Computed values

GGA-PBE run on La2Ag5Al (space group R-3m) finished: DOS within ~0.2 eV of EF = 0.558 states/eV per atom
GGA-PBE run on HfSiO₄ (space group P3̄m1, no. 164) finished: formation energy per atom = -2.9 eV/atom [measured: HfSiO4 (I41/amd): formation enthalpy = -2050 kJ/mol (powder, 298 K, drop solution calorimetry)]
LDA run on Nb2CN (space group Pm) finished: DOS within ~0.4 eV of EF = 0.366 states/eV per atom
PET-OMAD-S (machine-learned potential) run on InScN2 (space group P3m1) finished: incompressibility = 139 GPa
MACE-MPA-0 (machine-learned potential) run on MgSiP₂ (space group Pna2₁, no. 33) finished: atomic volume = 21 Å3/atom [measured: MgSiP2 (I-42d): volume = 20.65 Å³/atom (diffraction)]
GGA-PBE run on RuCo₂NiSi₈ (space group R3m, no. 160), uniaxial ε_[11̄00] = -3%, ε⊥ = 0 finished: calculated band gap = 0.0 eV
GGA-PBEsol run on ZrSiC2 (space group P63mc) finished: formation energy per atom = 0.0 eV/atom
GGA-PBE run on Pb2MoO5 (space group C2/m) (remark: doubtful) finished: conduction-band effective mass = 1.13 m_0
LDA run on insoluble anhydrite (CaSO₄) finished: calculated Eg (direct) = 6.623 eV
LDA run on NbMo₅ (space group Cmmm, no. 65), biaxially strained by +2% in the (001) plane finished: DOS within ~0.2 eV of EF = 0.546 states/eV per atom
SevenNet-l3i5+D3(BJ) (machine-learned potential) run on NaVO₂ (space group R3̄m, no. 166), biaxially strained by -1.5% in the (001) plane (remark: not the ground state; without LO-TO splitting) finished: highest phonon wavenumber at q = 0 (without LO–TO splitting) = 550 cm^-1
GGA-PBEsol run on AuAlTe2 (space group P3m1), -2.4% biaxial strain in the (0001) plane finished: DOS within ~0.2 eV of EF = 0.290 states/eV per atom, mean magnitude of the group velocity on the Fermi surface = 3.380 10⁵ m/s, strain energy Es = 8.237 meV per atom, mean in-plane stress (negative in compression) = -1.779 GPa
GW (G0W0 from PBE) run on HfGeO4 (space group Cmmm), +3.6% shear strain between [001] and [100] finished: calculated Eg (direct) = 3.255 eV
GGA-PBE run on Si (space group Ia3̄, no. 206) finished: energy difference ΔE relative to the diamond-type (A4) structure = 159.5 meV per atom
GGA-PBE run on Pb₃ZnSe₄ (space group R3̄m, no. 166) (remark: doubtful: the gap is so narrow that the bands may be inverted) finished: conduction-band effective mass = 0.20 m_0
GGA-PBE run on HfZr₂GeO₈ (space group P4̄m2, no. 115), 2.5 GPa finished: conduction-band effective mass = 0.35 m_0
LDA run on Co5Cu (space group P-6m2), -3% biaxial strain in the (0001) plane finished: magnetic moment per atom = 1.3 Bohr magnetons per atom
RPBE run on Bi₂Se₂Te (space group I4̄m2, no. 119) finished: atomic volume = 38 Å3/atom [measured: Bi2Se2Te (R-3m): volume = 29.43 Å³/atom (diffraction)]
GGA-PBEsol run on GeSSe (space group C2, no. 5), I212121 ordering finished: atomic volume = 25 Å3/atom
SevenNet-l3i5 (machine-learned potential) run on InGaCuO₄ (space group R3m, no. 160), +1% strain applied along the [0001] axis finished: strain energy Es = 0.214 meV per atom, σ (uniaxial, tension positive) = 0.562 GPa
PET-OMat-S (machine-learned potential) run on AsAlN2 (space group P3m1) finished: formation energy per atom = -0.3 eV/atom
CHGNet 0.3.0 (machine-learned potential) run on NaFeHf₂O₆ (space group Amm2, no. 38) (remark: not the ground state) finished: minimum optical phonon frequency ω_min at the Γ point (imaginary modes negative) = 81.00 cm^-1
B3PW91 run on Janus SnSSe (space group P3m1, no. 156) finished: calculated band gap = 1.8 eV [measured: SnSSe (alloy, P-3m1): band gap = 1.59 eV (nanostructure, diffuse reflectance)]
GGA-PBE run on SnC (space group P6₃mc, no. 186), -2.4% strain applied along the [11̄00] axis finished: atomic volume = 16 Å3/atom
GGA-PBEsol run on ordered W₀.₈₇₅Mo₀.₁₂₅ (space group P4̄m2, no. 115), -1.5% strain applied along the [110] axis finished: DOS within ~0.2 eV of EF = 0.337 states/eV per atom, strain energy Es = 3.584 meV per atom, σ (uniaxial, tension positive) = -4.776 GPa
GGA-PBE run on ordered Ga₀.₅Al₀.₅P (space group P4̄m2, no. 115) finished: G_VRH = 49.02 GPa, Young's modulus E in the Hill approximation = 122.0 GPa, second-order elastic constant C11 = 153.9 GPa, second-order elastic constant C12 = 28.25 GPa, second-order elastic constant C13 = 56.63 GPa
HSE06@PBE run on ordered Mg₀.₅Zn₀.₅O (space group P4/mmm, no. 123), biaxially strained by +3% in the (001) plane finished: calculated Eg (direct) = 3.894 eV [measured: Mg0.5Zn0.5O (alloy, P63mc): band gap = 4.5 eV (film)]
GGA-PBEsol run on Mn₃Fe₅ (space group Cmm2, no. 35), 9 GPa finished: atomic volume = 10 Å3/atom
LDA run on LaYGeI₂ (space group R3m, no. 160) finished: atomic volume = 33 Å3/atom
HSE run on PrYO₂F₂ (space group R3m, no. 160) finished: highest spin moment of any atom = 1.897 Bohr magnetons
SCAN run on CoNiGeSi (space group Pmm2) finished: DOS within ~0.2 eV of EF = 0.492 states/eV per atom, mean magnitude of the group velocity on the Fermi surface = 3.239 10⁵ m/s
HSE06@PBE run on ordered In₀.₅Al₀.₅N (space group P3m1, no. 156), biaxially strained by +1% in the (0001) plane finished: calculated band gap = 2.1 eV [measured: In0.5Al0.5N (alloy, wurtzite, P63mc): optical gap = 2.56 eV (film, sputtered on sapphire, degenerate n-type 10^20-10^21 cm-3, Burstein-Moss shifted)]